Formula  Symmetry  System  Method  Remark  Result  experimental value
orthorhombic B2 Ba1 Se6  Cmce, no. 64  at 300 K  r2SCAN meta-GGA  -  lattice thermal conductivity κL in the a direction 0.61 W/mK; lattice thermal conductivity along the b axis 0.65 W/mK; κL along c 0.16 W/mK  -
triclinic Ge1 Ni1 O2  P1, no. 1  -  r2SCAN+U and HSE06  signs depend on the cell's orientation  piezoelectric coefficient d31 -6.7 pC/N; piezoelectric coefficient d32 -12.1 pC/N; piezoelectric coefficient d33 -38.6 pC/N; piezoelectric coefficient d34 20.5 pC/N; piezoelectric coefficient d35 -68.0 pC/N; piezoelectric coefficient d36 31.0 pC/N  -
clinopyroxene ZnSiO3  C2/c, no. 15  at 300 K  r2SCAN meta-GGA  -  median group velocity of heat-carrying phonons along the direction of highest thermal conductivity 2.5 km s⁻¹; τ_median of heat carriers along the axis of largest κ 1.8 ps  -
orthorhombic Cd2 O3 Zn1  Imm2, no. 44  hole transport  HSE06 + spin-orbit coupling  -  maximum PF/τ at 300 K 20 ×10¹⁰ W/(m K² s); maximum PF/τ at 600 K 52 ×10¹⁰ W/(m K² s); maximum PF/τ at 900 K 80 ×10¹⁰ W/(m K² s)  -
La3Sc5O12  Ia-3d  -  r2SCAN meta-GGA  -  electron–LO-phonon coupling constant αe 2.69; polaronic binding energy of a conduction electron 183 meV; polaronic electron mass 1.7 m_e; hole Fröhlich coupling constant 3.97; polaronic binding energy of a hole 275 meV; polaronic hole mass 5.2 m_e  -
trigonal As2 Sn2 Te5  P-3m1, no. 164  -  r2SCAN + spin-orbit coupling  The undoped crystal's own electrons and holes change the coefficient by 10 μV/K or more up to 10¹⁹ per cm³ at 300 K, up to 10²⁰ at 600 K and up to 10²⁰ at 900 K, and the second set's often at heavier doping and lower temperature too. Those values hang on the gap, and on giving electrons and holes the same relaxation time. r2SCAN usually makes a gap too narrow. HSE06 gives these bands a gap of 0.13 eV  ratio of a-axis electrical conductivity to relaxation time at 300 K without doping 1.7 ×10¹⁸ per Ω m s; ratio of a-axis electrical conductivity to relaxation time at 600 K without doping 8.1 ×10¹⁸ per Ω m s; ratio of a-axis electrical conductivity to relaxation time at 900 K without doping 17 ×10¹⁸ per Ω m s; undoped conductivity σ along lattice vector c divided by scattering time τ at 300 K 0.70 ×10¹⁸ per Ω m s; undoped conductivity σ along lattice vector c divided by scattering time τ at 600 K 3.4 ×10¹⁸ per Ω m s; undoped conductivity σ along lattice vector c divided by scattering time τ at 900 K 8.1 ×10¹⁸ per Ω m s  -
hexagonal B1 O3 P1 Sr3  P6_3/mmc, no. 194  -  r2SCAN meta-GGA  without LO-TO splitting  highest Γ-point phonon frequency 1254 cm-1  -
rhombohedral C2 Ca1 Ni1 O6  R-3, no. 148  -  r2SCAN+U  -  vibrational free energy at 50 K 105 meV/atom; vibrational free energy at 100 K 103 meV/atom; vibrational free energy at 200 K 96 meV/atom; vibrational free energy at 298 K 83 meV/atom; vibrational free energy at 600 K 12 meV/atom; vibrational free energy at 1000 K -131 meV/atom  -
monoclinic Be1 Se2 Zn1  Cm, no. 8  -  r2SCAN meta-GGA  without LO-TO splitting  highest Γ-point phonon frequency 512 cm-1  -
tetragonal As2 O8 Sc1 Y1  I-4m2, no. 119  -  r2SCAN meta-GGA  -  average on-site IFC (Y) 271 N/m; average on-site IFC (Sc) 168 N/m; average on-site IFC (As) 799 N/m; average on-site IFC (O) 272 N/m  -
monoclinic Cs1 S2 V1  C2/c, no. 15  at 600 K  r2SCAN+rVV10  -  frequency ω at which the normalized cumulative κL of 100 nm grains reaches 50% 101 cm-1; frequency ω at which the normalized cumulative κL of 100 nm grains reaches 90% 321 cm-1  -
Bi3O3(AsO4)  R3m  electrons  HSE06 + spin-orbit coupling  -  300 K Seebeck coefficient when doped to 1e+18 carriers per cubic centimeter -611 μV/K; 300 K Seebeck coefficient when doped to 1e+19 carriers per cubic centimeter -414 μV/K; 300 K Seebeck coefficient when doped to 1e+20 carriers per cubic centimeter -224 μV/K; 300 K Seebeck coefficient when doped to 1e+21 carriers per cubic centimeter -66 μV/K  -
monoclinic Nb2 O7 Sr2  C2/m, no. 12  electrons as charge carriers  HSE06 + spin-orbit coupling  -  maximum PF/τ at 300 K 20 ×10¹⁰ W/(m K² s); maximum PF/τ at 600 K 21 ×10¹⁰ W/(m K² s); maximum PF/τ at 900 K 19 ×10¹⁰ W/(m K² s)  -
hexagonal Cl3 Cs1 Ni1  P6_3/mmc, no. 194  -  r2SCAN+U+rVV10  -  calculated energy gap 3.41 eV  optical gap 3.51 eV (powder, diffuse reflectance)
Ag2HgSiTeS3  Cm  -  r2SCAN+rVV10  -  E_form -0.32 eV per atom  -
tetragonal Cd1 Ge1 In2 N4  I-42m, no. 121  hole transport  HSE06 + spin-orbit coupling  -  900 K Seebeck coefficient when doped to 1e+18 carriers per cubic centimeter 786 μV/K; 900 K Seebeck coefficient when doped to 1e+19 carriers per cubic centimeter 616 μV/K; 900 K Seebeck coefficient when doped to 1e+20 carriers per cubic centimeter 419 μV/K; 900 K Seebeck coefficient when doped to 1e+21 carriers per cubic centimeter 226 μV/K  -